Crystal, Symmetry, Case, Functional, Remark, Result, measured
Co2Se3, -, "(0001) film, about 10 Å thick", DFT (PBEsol), -, unit cell dimension a 5.969 angstrom, -
Pb2Bi2S3Po2, P-3m1, "P substituting for Po, 1 in 8", r²SCAN+rVV10, -, unit cell dimension a 4.238 angstrom; unit-cell parameter c 16.95 angstrom; mean dopant-site bond length (CN = 3) 2.703 angstrom; change in average atomic volume -2.015 %, -
CuAu-ordered AsGa2Sb, "P-4m2, #115", -, DFT (PBEsol), -, unit cell dimension a 4.164 angstrom; unit-cell parameter c 5.898 angstrom; crystallographic density D_x 5.459 g/cm3; average distance from each atom to its closest neighbor 2.523 angstrom; average distance from Ga to its 4 nearest neighbors 2.552 angstrom, -
AlIn4N5, "I-4m2, #119", "O_N center (site 3 of 3), on 1 of 25 sublattice sites", r2SCAN meta-GGA, -, unit cell dimension a 3.441 angstrom; unit-cell parameter c 24.46 angstrom; mean dopant-site bond length (CN = 4) 2.127 angstrom; change in average atomic volume 0.396 %, -
Ag2InMg, "Fm-3m, #225", -, r2SCAN meta-GGA, -, unit cell dimension a 6.690 angstrom, -
Al3As2B3P4, "Cm, #8", -, r2SCAN meta-GGA, -, unit cell dimension a 18.97 angstrom; cell parameter along the b axis 3.580 angstrom; unit-cell parameter c 6.241 angstrom, -
I2Mg, "P3m1, #156", "S_I center (site 3 of 6), on 1 of 24 sublattice sites", r²SCAN+D3(BJ), -, unit cell dimension a 4.145 angstrom; unit-cell parameter c 20.64 angstrom; mean dopant-site bond length (CN = 3) 2.542 angstrom; change in average atomic volume -0.822 %, -
Ni4PdPt3, "P4mm, #99", "Cu_Ni center (site 2 of 4), Cu doping level: 6.25%", DFT (PBEsol), -, unit cell dimension a 2.689 angstrom; unit-cell parameter c 14.17 angstrom; mean dopant-site bond length (CN = 12) 2.641 angstrom; change in average atomic volume 0.221 %, -
moncheite (PtTe2), -, "Fe_Pt center, on 1 of 9 sublattice sites", r2SCAN meta-GGA, -, unit cell dimension a 4.024 angstrom; unit-cell parameter c 5.506 angstrom; mean dopant-site bond length (CN = 6) 2.571 angstrom; change in average atomic volume -1.542 %, -
O2Sn, -, "In_Sn center in a sheet, on 1 of 12 sublattice sites", r2SCAN meta-GGA, -, unit cell dimension a 3.206 angstrom; vertical distance between the top and bottom atoms 2.003 angstrom; mean dopant-site bond length (CN = 6) 2.162 angstrom; areal strain based on area per atom 0.651 %, -
SnTiO3, P-1, "Ga substituting for Sn, 1 in 6", HSE06 hybrid DFT, -, unit cell dimension a 3.638 angstrom; cell parameter along the b axis 6.429 angstrom; unit-cell parameter c 6.861 angstrom; mean dopant-site bond length (CN = 3) 1.930 angstrom; change in average atomic volume -0.499 %, -
CdCl6SnTl2, "R3, #146", -, r2SCAN meta-GGA, -, unit cell dimension a 7.544 angstrom; unit-cell parameter c 18.25 angstrom, -
Pt2B, P63/mmc, -, r2SCAN meta-GGA, -, unit cell dimension a 2.925 angstrom; unit-cell parameter c 10.35 angstrom, -
RhPt2Al4, R-3m, -, r2SCAN meta-GGA, -, unit cell dimension a 4.219 angstrom; unit-cell parameter c 20.54 angstrom; crystallographic density D_x 9.454 g/cm3; average distance from each atom to its closest neighbor 2.538 angstrom; smallest interatomic separation 2.513 angstrom, -
Pd2Sb2Sr, -, "slab cut parallel to the (100) plane, with a thickness of about 14 Å", DFT (PBEsol), -, unit cell dimension a 4.629 angstrom; cell parameter along the b axis 10.65 angstrom; average distance from each atom to its closest neighbor 2.750 angstrom; vertical distance between the top and bottom atoms 12.03 angstrom, -
Co4Ir3, "I4/mmm, #139", -, r2SCAN meta-GGA, -, unit cell dimension a 2.736 angstrom; unit-cell parameter c 23.37 angstrom; crystallographic density D_x 15.43 g/cm3; average distance from each atom to its closest neighbor 2.489 angstrom; average distance from Ir to its 12 nearest neighbors 2.668 angstrom, -
Ga4In2PSb5, "P3m1, #156", -, DFT (PBEsol), -, unit cell dimension a 4.328 angstrom; unit-cell parameter c 21.50 angstrom, -
Ni2O7PV, "Cm, #8", "Cr_Ni center, on 1 of 6 sublattice sites", HSE06 hybrid DFT, -, unit cell dimension a 6.441 angstrom; cell parameter along the b axis 8.314 angstrom; unit-cell parameter c 4.699 angstrom; mean dopant-site bond length (CN = 6) 1.998 angstrom; change in average atomic volume 0.211 %, -
Pd6BBi2, Fm-3m, "Sn substituting for Bi, 1 in 8", r2SCAN meta-GGA, -, unit cell dimension a 8.400 angstrom; mean dopant-site bond length (CN = 12) 2.900 angstrom; change in average atomic volume -0.847 %, -
CrZrTaC3, Imm2, "B substituting for C (site 1 of 3), 1 in 15", DFT (PBEsol), -, unit cell dimension a 3.137 angstrom; cell parameter along the b axis 4.482 angstrom; unit-cell parameter c 9.263 angstrom; mean dopant-site bond length (CN = 6) 2.252 angstrom; change in average atomic volume 0.355 %, -
CoIrZnZr, "F-43m, #216", "Mn_Ir center, on 1 of 8 sublattice sites", r2SCAN meta-GGA, "doubtful: the cells may be in different spin or electronic states, so their differences needn't come from the stated change", unit cell dimension a 6.204 angstrom; mean dopant-site bond length (CN = 8) 2.701 angstrom; change in average atomic volume 1.524 %, -
Ca3MgN, "Pm-3m, #221", "Pb_Mg center, on 1 of 8 sublattice sites", r2SCAN meta-GGA, -, unit cell dimension a 4.987 angstrom; mean dopant-site bond length (CN = 12) 3.493 angstrom; change in average atomic volume -0.811 %, -
Se4SnZr, "Cmc21, #36", "Bi_Zr center, on 1 of 6 sublattice sites", r²SCAN+D3(BJ), -, unit cell dimension a 3.880 angstrom; cell parameter along the b axis 15.22 angstrom; unit-cell parameter c 10.92 angstrom; mean dopant-site bond length (CN = 8) 3.032 angstrom; change in average atomic volume 1.379 %, -
Co3Fe3MnPt, "P4mm, #99", "Ni_Mn center, on 1 of 4 sublattice sites", DFT (PBEsol), not the ground state, unit cell dimension a 3.569 angstrom; unit-cell parameter c 7.261 angstrom; mean dopant-site bond length (CN = 12) 2.565 angstrom; change in average atomic volume -0.344 %, -
Nb3Zn, "Pm-3n, #223", "Ga_Zn center, on 1 of 8 sublattice sites", r2SCAN meta-GGA, -, unit cell dimension a 5.150 angstrom; mean dopant-site bond length (CN = 12) 2.873 angstrom; change in average atomic volume 0.137 %, -
BeCrS7Y3, "P63, #173", "P_S center (site 2 of 3), on 1 of 14 sublattice sites", r2SCAN meta-GGA, not the ground state, unit cell dimension a 9.548 angstrom; unit-cell parameter c 6.056 angstrom; mean dopant-site bond length (CN = 2) 2.363 angstrom; change in average atomic volume 0.259 %, -
YAsS4, P-1, -, HSE06+D3, -, unit cell dimension a 6.581 angstrom; cell parameter along the b axis 6.675 angstrom; unit-cell parameter c 7.006 angstrom; crystallographic density D_x 3.199 g/cm3; average distance from each atom to its closest neighbor 2.247 angstrom; average spacing between neighboring layers 6.990 angstrom, -
BiCLa2Mg, "P4/mmm, #123", -, r2SCAN meta-GGA, -, unit cell dimension a 5.347 angstrom; unit-cell parameter c 4.460 angstrom, -
Y4PtAl3, Pmm2, "Ir substituting for Pt, 1 in 4", r2SCAN meta-GGA, -, unit cell dimension a 3.903 angstrom; cell parameter along the b axis 4.399 angstrom; unit-cell parameter c 11.25 angstrom; mean dopant-site bond length (CN = 9) 2.924 angstrom; change in average atomic volume -0.150 %, -
Mo3W, "Fm-3m, #225", "Fe_Mo center (next to 8 Mo), on 1 of 24 sublattice sites", r2SCAN meta-GGA, -, unit cell dimension a 6.297 angstrom; mean dopant-site bond length (CN = 8) 2.732 angstrom, -
AlInZr2, "Pmmm, #47", -, r2SCAN meta-GGA, -, unit cell dimension a 3.103 angstrom; cell parameter along the b axis 4.317 angstrom; unit-cell parameter c 6.159 angstrom; crystallographic density D_x 6.527 g/cm3; average distance from each atom to its closest neighbor 3.024 angstrom; smallest interatomic separation 2.985 angstrom, -
UMoC2, Pnma, -, r2SCAN meta-GGA, -, unit cell dimension a 5.626 angstrom; cell parameter along the b axis 3.217 angstrom; unit-cell parameter c 11.04 angstrom; crystallographic density D_x 11.90 g/cm3; average distance from each atom to its closest neighbor 2.205 angstrom; smallest interatomic separation 2.144 angstrom, "a = 5.612, b = 3.241, c = 10.956 Å (295 K, neutron powder diffraction, on the paper's own axes)"